Computed values

rocksalt SeSn in No. 225 by MS-PBEl => volume 27.3 Å^3/atom; vs measured: volume = 27.27 Å³/atom (diffraction)
Ta2GeSi3 in P4mm by GGA-PBEsol => volume 14.8 Å^3/atom
AlAs4BGa2 in No. 156 by GGA-PBEsol => volume 20.4 Å^3/atom
In3PbSb3Sn2 in No. 146 by HSE06 => volume 29.8 Å^3/atom
Ga3O7V in No. 160 by GFN1-xTB (tight binding) => volume 11.9 Å^3/atom
B2Ru2Tb in No. 139 by PET-OMat-S (machine-learned potential) => volume 14.9 Å^3/atom
V2Ni2PtPd in Pmm2 by WC => volume 12.6 Å^3/atom
SrGaAlS4 in P4/nbm by optB88-vdW => volume 23.8 Å^3/atom
Hf2NbV5S12 in P1 by MACE-MPA-0 (machine-learned potential) => volume 19.7 Å^3/atom
SiTa5 in No. 65 by PET-OMAD-S (machine-learned potential) => volume 16.9 Å^3/atom
Al2WZn in No. 119, 10 GPa by PET-MAD-S 1.6 (machine-learned potential) => volume 13.7 Å^3/atom
MgNa2S4Si in No. 121 by r2SCAN+D4 => volume 19.7 Å^3/atom
AlMg2NO2 in No. 36 by LDA => volume 11.3 Å^3/atom
Al4IrNi2Ru in No. 25 by MS2 => volume 12.5 Å^3/atom
AgAs2Ga3Te2 in No. 115 by HSE06 => volume 26.7 Å^3/atom
Ca4I2STe in No. 10 by optB88-vdW => volume 30.7 Å^3/atom
CoCu2Sn2 in No. 156, 16 GPa by r²SCAN => volume 14.6 Å^3/atom
CMo2V in No. 194 by HSE06 => volume 13.0 Å^3/atom
CdCu in No. 123 by HISS+SOC => volume 16.1 Å^3/atom
AsGa3N2 in No. 156, -2% isotropic strain within the (10-10) plane by HSEsol => volume 13.9 Å^3/atom
AgCr4NiSe8 in No. 216 by r²SCAN (remark: doubtful) => volume 20.8 Å^3/atom
Mo6Ta2W in No. 162 by GGA-PBEsol => volume 15.8 Å^3/atom
F6GaPbTl in No. 143 by GGA-PBEsol => volume 16.4 Å^3/atom
Ta6O in C2/m, at 20 GPa by BEEF-vdW => volume 15.3 Å^3/atom
Cl4Cs2F2Mn in No. 139 by WC => volume 27.0 Å^3/atom
Ga2SSi in No. 122, uniaxial strain ε = -1% along [100] by r2SCAN+D4 => volume 21.2 Å^3/atom
CN2O2Y2 in No. 164 by SevenNet-l3i5 (machine-learned potential) => volume 14.3 Å^3/atom
AuPdZr2 in No. 225 by GGA-PBEsol => volume 18.8 Å^3/atom
Al6AsP5 in No. 21, uniaxial strain ε = +1.6% along [010] by BEEF-vdW => volume 21.4 Å^3/atom
Co2Ge2La in No. 139 by LDA => volume 16.2 Å^3/atom
CoSe2Ti3Zr3 in No. 189 by GGA-PBEsol => volume 16.8 Å^3/atom
Ga2NY4 in No. 139 by vdW-DF2 => volume 24.6 Å^3/atom